Computed values

formula  space group  system  theory  volume per atom [Å³/atom]  experiment
stannite copper iron tin sulphide  -  -  PBE  20  volume = 19.91 Å³/atom (diffraction)
L10 FeNi  P4/mmm, No. 123  at 9 GPa  EAM (force field)  11  FeNi (P4/mmm) at ambient pressure: volume = 11.49 Å³/atom (diffraction)
InLiP3Ta  Ama2, No. 40  -  r²SCAN  23  -
scandium orthoaluminate  R-3c, No. 167  -  r²SCAN  9  ScAlO3 (Pnma): volume = 9.30 Å³/atom (293 K, diffraction)